According to PBE+U, Sr2MoVO6 (Fmm2) has a unit-cell parameter a of 7.948 angstrom, a unit cell dimension b of 8.002 angstrom and a lattice parameter c of 16.06 angstrom. At the PBEsol level, LiAgGa2S4 (I-42m) ((001) plane strained biaxially by +2.4%) shows a unit-cell parameter a of 5.368 angstrom, a lattice parameter c of 11.41 angstrom, a crystallographic density D_x of 3.865 g/cm^3, an average nearest-neighbor distance of 2.343 angstrom, a shortest bond length from Ga to its first coordination sphere of 2.310 angstrom and a largest Ga–ligand distance in the first coordination shell of 2.310 angstrom. At the PBE level, RuCoNi3Al5 (Amm2) (uniaxial strain ∥ [010]: -3%) shows a unit-cell parameter a of 3.033 angstrom, a unit cell dimension b of 3.953 angstrom, a lattice parameter c of 20.36 angstrom, a crystallographic density D_x of 6.409 g/cm^3, an average nearest-neighbor distance of 2.491 angstrom and a shortest bond length from Ni to its first coordination sphere of 2.491 angstrom. At the PBE+D3(BJ) level, SbB7N8 (Cm) (+0.75% uniaxial strain along [010]) shows a unit-cell parameter a of 16.53 angstrom, a unit cell dimension b of 2.578 angstrom, a lattice parameter c of 8.729 angstrom, a crystallographic density D_x of 2.814 g/cm^3, an average nearest-neighbor distance of 1.489 angstrom and a shortest bond length from B to its first coordination sphere of 1.429 angstrom. According to PBEsol, MgSn2O5 (Cmcm) has a unit-cell parameter a of 3.946 angstrom, a unit cell dimension b of 10.35 angstrom, a lattice parameter c of 10.21 angstrom, a crystallographic density D_x of 5.439 g/cm^3, an average nearest-neighbor distance of 2.019 angstrom and a shortest bond length from O to its first coordination sphere of 1.976 angstrom. At the PBEsol level, MgBi2TiO6 (R-3) (+1.5% biaxial strain in the (0001) plane) shows a unit-cell parameter a of 5.720 angstrom, a lattice parameter c of 13.24 angstrom, a crystallographic density D_x of 7.785 g/cm^3, an average nearest-neighbor distance of 2.072 angstrom, a shortest bond length from Ti to its first coordination sphere of 1.971 angstrom and a largest Ti–ligand distance in the first coordination shell of 1.971 angstrom. At the PBEsol level, SiGe (Iba2) shows a unit-cell parameter a of 6.769 angstrom, a unit cell dimension b of 6.771 angstrom, a lattice parameter c of 6.771 angstrom, a crystallographic density D_x of 4.312 g/cm^3, an average nearest-neighbor distance of 2.386 angstrom and a shortest bond length from Si to its first coordination sphere of 2.372 angstrom. According to r²SCAN, Ag6InSn (P4/mmm) ((001) plane strained biaxially by -3%) has a unit-cell parameter a of 5.744 angstrom, a lattice parameter c of 4.433 angstrom, a crystallographic density D_x of 9.999 g/cm^3, an average nearest-neighbor distance of 2.864 angstrom, a shortest bond length from Ag to its first coordination sphere of 2.856 angstrom and a largest Ag–ligand distance in the first coordination shell of 3.014 angstrom. According to PBEsol, InAlO3 (R32) has a unit-cell parameter a of 5.188 angstrom, a lattice parameter c of 13.59 angstrom, a crystallographic density D_x of 5.969 g/cm^3, an average nearest-neighbor distance of 1.971 angstrom, a shortest bond length from In to its first coordination sphere of 2.077 angstrom and a largest In–ligand distance in the first coordination shell of 2.283 angstrom. At the PBE+U level, Hg2CrO3 (C2/c) shows a unit-cell parameter a of 15.45 angstrom, a unit cell dimension b of 9.237 angstrom, a lattice parameter c of 5.109 angstrom and an interaxial angle β in the conventional cell of 101.8 °. At the PBE level, Sn2GeSi (P3m1) shows a unit-cell parameter a of 4.326 angstrom, a lattice parameter c of 7.125 angstrom, a crystallographic density D_x of 4.861 g/cm^3 and an average nearest-neighbor distance of 2.648 angstrom. At the PBEsol level, L12 Au3Ni (Pm-3m) shows a unit-cell parameter a of 3.971 angstrom, a crystallographic density D_x of 17.23 g/cm^3, an average nearest-neighbor distance of 2.808 angstrom, a shortest bond length from Au to its first coordination sphere of 2.808 angstrom and a largest Au–ligand distance in the first coordination shell of 2.808 angstrom. According to PBE, B3NP2 (P3m1) has a unit-cell parameter a of 3.016 angstrom, a lattice parameter c of 15.03 angstrom, a crystallographic density D_x of 3.041 g/cm^3 and an average nearest-neighbor distance of 1.781 angstrom. At the PBE level, Mo5Ge3 (I4/mcm) ((001) plane strained biaxially by +1.6%) shows a unit-cell parameter a of 10.05 angstrom, a lattice parameter c of 4.935 angstrom, a crystallographic density D_x of 9.296 g/cm^3, an average nearest-neighbor distance of 2.591 angstrom, a shortest bond length from Ge to its first coordination sphere of 2.468 angstrom and a largest Ge–ligand distance in the first coordination shell of 2.817 angstrom. As measured, unstrained Mo5Ge3 (I4/mcm) has a = 9.845, c = 4.965 Å (single crystal, single-crystal diffraction). According to PBE+D3(BJ), TaW2MoSe8 (Pmm2) has a unit-cell parameter a of 3.318 angstrom, a unit cell dimension b of 12.66 angstrom, a lattice parameter c of 5.752 angstrom, a crystallographic density D_x of 8.775 g/cm^3, an average nearest-neighbor distance of 2.542 angstrom and a shortest bond length from Se to its first coordination sphere of 2.536 angstrom. According to PBE, YHf2Ta (Pmm2) ((001) plane strained biaxially by -0.8%) has a unit-cell parameter a of 3.141 angstrom, a unit cell dimension b of 5.015 angstrom, a lattice parameter c of 5.810 angstrom, a crystallographic density D_x of 11.38 g/cm^3, an average nearest-neighbor distance of 3.050 angstrom and a shortest bond length from Y to its first coordination sphere of 3.141 angstrom. According to PBEsol, Mg2LaNi9 (R-3m) has a unit-cell parameter a of 4.835 angstrom, a lattice parameter c of 23.44 angstrom, a crystallographic density D_x of 7.514 g/cm^3, an average nearest-neighbor distance of 2.484 angstrom, a shortest bond length from Ni to its first coordination sphere of 2.367 angstrom and a largest Ni–ligand distance in the first coordination shell of 2.444 angstrom. In experiments on Mg2LaNi9 (R-3m), a = 4.923 Å (PuNi3 type) and the density is 7.11 g/cm³. At the rev-vdW-DF2 level, Ge2As2Te5 (P-3m1) (uniaxial strain ∥ [11-20]: +1%) shows a unit-cell parameter a of 4.158 angstrom, a lattice parameter c of 16.56 angstrom, a crystallographic density D_x of 6.211 g/cm^3, an average nearest-neighbor distance of 2.915 angstrom, a shortest bond length from Ge to its first coordination sphere of 2.954 angstrom and a largest Ge–ligand distance in the first coordination shell of 2.991 angstrom. In the lab, unstrained Ge2As2Te5 (trigonal, P-3m1) shows a = 4.084, c = 17.01 Å and a density of 6.3 g/cm³ (X-ray density). According to PBEsol, Na3SbO3 (I-43m) (at p = 6 GPa) has a unit-cell parameter a of 9.145 angstrom, a crystallographic density D_x of 4.146 g/cm^3, an average nearest-neighbor distance of 2.104 angstrom, a shortest bond length from Sb to its first coordination sphere of 1.946 angstrom, a largest Sb–ligand distance in the first coordination shell of 1.946 angstrom and a relative volume change of -10.14 %. According to PBE, V2GaN MAX phase (uniaxial strain ∥ [0001]: +2%) has a unit-cell parameter a of 2.901 angstrom, a lattice parameter c of 13.02 angstrom, a crystallographic density D_x of 6.493 g/cm^3, an average nearest-neighbor distance of 2.185 angstrom, a shortest bond length from N to its first coordination sphere of 2.003 angstrom and a largest N–ligand distance in the first coordination shell of 2.003 angstrom. Measurements on unstrained V2GaN (Cr2AlC type, P63/mmc) find c = 12.93 Å. At the PBEsol level, Sc2In3AlN6 (Amm2) shows a unit-cell parameter a of 4.528 angstrom, a unit cell dimension b of 4.552 angstrom, a lattice parameter c of 13.43 angstrom, a crystallographic density D_x of 6.543 g/cm^3, an average nearest-neighbor distance of 2.169 angstrom and a shortest bond length from In to its first coordination sphere of 2.234 angstrom. At the LDA level, Ta3C2Si (P-3m1) shows a unit-cell parameter a of 3.074 angstrom, a lattice parameter c of 9.294 angstrom, a crystallographic density D_x of 12.99 g/cm^3 and an average nearest-neighbor distance of 2.262 angstrom. At the PBEsol level, Ca2VN3 (C2/c) (at p = 4 GPa) shows a unit-cell parameter a of 5.450 angstrom, a unit cell dimension b of 10.21 angstrom, a lattice parameter c of 11.40 angstrom, a crystallographic density D_x of 3.628 g/cm^3, an average nearest-neighbor distance of 1.970 angstrom and a shortest bond length from N to its first coordination sphere of 1.733 angstrom. Experimentally, Ca2VN3 (C2/c) has a = 5.595, b = 10.41, c = 11.622 Å (powder, 293 K, diffraction, on the paper's own axes). At the PBEsol level, MnCo2Ge (Fm-3m) shows a unit-cell parameter a of 5.668 angstrom, a crystallographic density D_x of 8.954 g/cm^3 and an average nearest-neighbor distance of 2.454 angstrom. Experiment gives MnCo2Ge (Fm-3m) a = 5.743 Å (Heusler). According to PBE, orthorhombic NiGe (Pnma) (-0.75% uniaxial strain along [100]) has a unit-cell parameter a of 5.350 angstrom, a unit cell dimension b of 3.498 angstrom, a lattice parameter c of 5.843 angstrom, a crystallographic density D_x of 7.976 g/cm^3, an average nearest-neighbor distance of 2.350 angstrom and a shortest bond length from Ge to its first coordination sphere of 2.350 angstrom. In the lab, NiGe (Pnma) shows a = 5.4, b = 3.45, c = 5.85 Å (powder, X-ray diffraction, on the paper's own axes). According to PBEsol, PbZrO2Se (P4/mmm) (at p = 2.5 GPa) has a unit-cell parameter a of 4.117 angstrom, a lattice parameter c of 5.355 angstrom, a crystallographic density D_x of 7.489 g/cm^3, an average nearest-neighbor distance of 2.353 angstrom, a shortest bond length from O to its first coordination sphere of 2.059 angstrom and a largest O–ligand distance in the first coordination shell of 2.059 angstrom. According to rVV10, hexagonal GST225 (P-3m1) has a unit-cell parameter a of 4.351 angstrom, a lattice parameter c of 17.35 angstrom, a crystallographic density D_x of 5.996 g/cm^3 and an average nearest-neighbor distance of 3.046 angstrom. When it is measured, a = 4.225 Å (trigonal) and the density is 6.35 g/cm³ (trigonal, single crystal, X-ray density). According to PBEsol, δ-tungsten mononitride (P-6m2) ((0001) plane strained biaxially by +3%) has a unit-cell parameter a of 2.933 angstrom, a lattice parameter c of 2.817 angstrom, a crystallographic density D_x of 15.66 g/cm^3, an average nearest-neighbor distance of 2.202 angstrom, a shortest bond length from W to its first coordination sphere of 2.202 angstrom and a largest W–ligand distance in the first coordination shell of 2.202 angstrom. Experimentally, unstrained WN (hexagonal, P-6m2) has a density of 15.94 g/cm³. Experimentally, unstrained WN (simple hexagonal, P-6m2) has a = 2.893, c = 2.826 Å (298 K). At the PBEsol level, CoFe (Amm2) (+2.4% biaxial strain in the (100) plane) shows a unit-cell parameter a of 3.888 angstrom, a unit cell dimension b of 2.852 angstrom, a lattice parameter c of 12.13 angstrom, a crystallographic density D_x of 8.502 g/cm^3, an average nearest-neighbor distance of 2.411 angstrom and a shortest bond length from Co to its first coordination sphere of 2.411 angstrom. As measured, unstrained CoFe (phase not stated) has a density of 8.3 g/cm³ (Permendur, nominal 50% Co). According to PBEsol, Mg6As3Bi (R-3m) ((0001) plane strained biaxially by +0.75%) has a unit-cell parameter a of 9.220 angstrom, a lattice parameter c of 10.19 angstrom, a crystallographic density D_x of 3.849 g/cm^3, an average nearest-neighbor distance of 2.687 angstrom, a shortest bond length from Bi to its first coordination sphere of 2.940 angstrom and a largest Bi–ligand distance in the first coordination shell of 2.940 angstrom. At the PBEsol level, Mn3IrN (Pm-3m) (remark: doubtful) shows a unit-cell parameter a of 3.713 angstrom, a crystallographic density D_x of 12.04 g/cm^3, an average nearest-neighbor distance of 2.010 angstrom, a shortest bond length from Mn to its first coordination sphere of 1.856 angstrom and a largest Mn–ligand distance in the first coordination shell of 1.856 angstrom. In the lab, Mn3IrN (Pm-3m) shows a = 3.913 Å (cubic antiperovskite). At the PBEsol level, TiVFe2 (P4/mmm) shows a unit-cell parameter a of 2.865 angstrom, a lattice parameter c of 5.791 angstrom, a crystallographic density D_x of 7.356 g/cm^3, an average nearest-neighbor distance of 2.473 angstrom, a shortest bond length from Ti to its first coordination sphere of 2.524 angstrom and a largest Ti–ligand distance in the first coordination shell of 2.524 angstrom.